First-principles data

1. Ba3Y4O9 (barium yttrium oxide) in No. 155: r2SCAN shifted to the HSE06 gap onset of direct absorption at 1 per μm 4.96 eV, calculated onset above band gap 0.16 eV, onset of direct absorption at 10 per μm 5.15 eV, direct absorption at 589 nm 0.00 per μm, efficiency of an ideal solar cell 0.5 μm thick by direct absorption 0.0 %
2. Ag6InSb in Pmm2: r2SCAN meta-GGA formation energy 0.0 eV per atom
3. Y6GeAs2Te3 in No. 12: r2SCAN+rVV10 quadrupole coupling size (As) 6.09 MHz, highest NQR line (As) 3.15 MHz
4. BaLa2In3 intermetallic in No. 123: r2SCAN meta-GGA nearest neighbours (La–In) 3.39 Å, nearest neighbours (Ba–In) 3.71 Å
5. ZrSnO4 (zirconium tin oxide) in No. 119: r2SCAN meta-GGA bulk over shear modulus 4.01, longitudinal sound speed 6.64 km/s, transverse sound speed 2.87 km/s, mean sound speed 3.25 km/s, Debye temperature 400 K, minimum lattice thermal conductivity 1.2 W/(m K)
6. C13H16N2O3Pd in P-1: r2SCAN+rVV10 calculated band gap 3.0 eV
7. Li2Tl2IrO6 (lithium thallium iridium oxide) in No. 12: r2SCAN meta-GGA mean Bader charge (Li) 0.91 e, mean Bader charge (Tl) 1.38 e, mean Bader charge (Ir) 1.90 e, mean Bader charge (O) -1.08 e
8. CrP4O11 in No. 14: r2SCAN+U effective density of valence states at 300 K 2e+21 per cm³, distance to the next valence band of its spin 0.00 eV
9. galena (PbS): r2SCAN+rVV10 calculated least direct gap 0.58 eV, calculated band gap with spin-orbit coupling 0.10 eV [experimental value: smallest direct gap 0.41 eV (rocksalt, 300 K, direct), band gap 0.41 eV (bulk)]
10. Cu2Au4Al intermetallic in No. 139: r2SCAN meta-GGA nearest neighbours (Au–Al) 2.67 Å, nearest neighbours (Cu–Au) 2.67 Å
11. Ho2Ni2Sn in P4/mbm: r2SCAN meta-GGA unscreened plasma energy of free electrons 4.12 eV, least unscreened plasma energy over polarisations 3.32 eV, lowest plasmon 15.08 eV, plasmonic quality −ε1/ε2 at 633 nm 0.13, sunlight absorbed by an opaque piece 40 %, daylight through a 10 nm film 25 %
12. Au2In3Ga9 in Immm: r2SCAN meta-GGA mean Bader charge (Au) -0.89 e, mean Bader charge (In) 0.37 e, mean Bader charge (Ga) 0.08 e
13. NiIrPt6 intermetallic in No. 139: r2SCAN meta-GGA permittivity at 633 nm (ε1) -22, permittivity at 633 nm (ε2) 27
14. In8GaBi2 intermetallic in No. 71: r2SCAN meta-GGA permittivity at 633 nm (ε1) -34, permittivity at 633 nm (ε2) 23
15. TlPu2Br6 (thallium plutonium bromide) in No. 162: r2SCAN+U magnetisation 0.36 T
16. K3Sm2DyS6 (potassium samarium dysprosium sulfide) in No. 12: r2SCAN+rVV10 mean Bader basin volume (K) 20.8 Å³, mean Bader basin volume (Sm) 17.8 Å³, mean Bader basin volume (Dy) 15.8 Å³, mean Bader basin volume (S) 33.5 Å³
17. Zr2PdZn intermetallic in No. 139: r2SCAN meta-GGA mean Bader charge (Zr) 1.14 e, mean Bader charge (Pd) -1.49 e, mean Bader charge (Zn) -0.80 e
18. LuOF in P21/c: r2SCAN meta-GGA electron mass (along b) 0.44 m_e, electron mass (at 10° from [10−1]) 0.47 m_e, electron mass (at 9° from [101]) 0.52 m_e
19. La3AuC (lanthanum gold carbide) in No. 12: r2SCAN meta-GGA states at the Fermi level 0.53 per eV per atom
20. NaNiZr2F11 (sodium nickel zirconium fluoride) in No. 12: r2SCAN+U mean spins with what they induce (Ni) 2 μB
21. ScVMn4 intermetallic in No. 160: r2SCAN meta-GGA site moments (Sc) -0.22 μB, site moments (V) -2.50 μB
22. Pd8AgSn2 intermetallic in No. 71: r2SCAN meta-GGA states at Fermi level with spin-orbit coupling 0.33 per eV per atom
23. WSeS in No. 187: HSE06 hybrid DFT calculated least direct gap 1.26 eV, calculated band gap with spin-orbit coupling 0.96 eV, calculated least direct gap with spin-orbit coupling 0.96 eV [experimental value: WSeS (P3m1): optical gap 1.89 eV (film, 1 layer, 4 K, reflectance contrast and photoluminescence); WSeS (alloy, P63/mmc): optical gap 1.77 eV (1 layer, micro-photoluminescence peak)]
24. NaCdSe (sodium cadmium selenide) in No. 2: r2SCAN+rVV10 electron mass (at 28° from [1−10]) 0.34 m_e, electron mass (at 18° from [11−1]) 0.40 m_e, electron mass (at 11° from [011]) 0.64 m_e